Computed values

B6PSb5 (space group P3m1); TPSS; formation energy: 0.34 eV per atom
TiWV2O8 (space group #6); SevenNet-l3i5 (machine-learned potential); volume: 11.0 Å³ per atom
Nb2TaSi6 (space group #21); r²SCAN+rVV10 (remark: doubtful: it includes the strain energy of another functional's geometry); formation energy: -0.53 eV per atom
TiRuPb2O6 (space group #87), on the lattice of Pb2RuSnO6; PBEsol; mean distance to the nearest neighbour: 2.141 Å; mean distance from the Ti site to its 6 nearest neighbours: 2.008 Å
Nb3ZrHfCN4 (space group #44), -3% biaxial strain in the (001) plane, other dimensions held; PBE; density of states within about 0.2 eV of the Fermi level: 0.380 states/eV per atom; energy relative to the unstrained cell: 46.95 meV/atom; mean in-plane stress, positive in tension: -23.27 GPa
VSe (space group #63); PET-OMat-S (machine-learned potential) (remark: doubtful: it relaxed to a cell whose proportions differ from the given one's by over 8%); volume: 17.9 Å³ per atom; vs expt.: VSe (P63/mmc): volume = 16.59 Å³/atom (diffraction)
AuNb3 (space group #223), +4.5% uniaxial strain along [110]; PBEsol; density: 11.28 g/cm³; mean distance to the nearest neighbour: 2.665 Å; shortest distance from Nb to its first shell of neighbours: 2.571 Å; longest distance from Nb to its first shell of neighbours: 3.300 Å; mean transverse strain: -1.534 %
SnSi2 (space group P6/mmm); PBE; formation energy: 0.44 eV per atom
rock-salt PbSe (space group #225); PBEsol (remark: without LO-TO splitting); highest zone-center phonon: 56 cm⁻¹; vs expt.: zone-centre TO phonon = 44 cm⁻¹ (NaCl type, 77 K)
Ba2Sb (space group I4/mmm); WC; calculated band gap: 0.00 eV
Co9TiTa2 (space group #164), +2.4% uniaxial strain along [0001], other dimensions held; vdW-DF-cx; calculated band gap: 0.00 eV
AlScGaInO6 (space group #146), -1.5% uniaxial strain along [0001]; PBE (remark: doubtful); hole mass (harmonic mean over directions): 2.157 m_e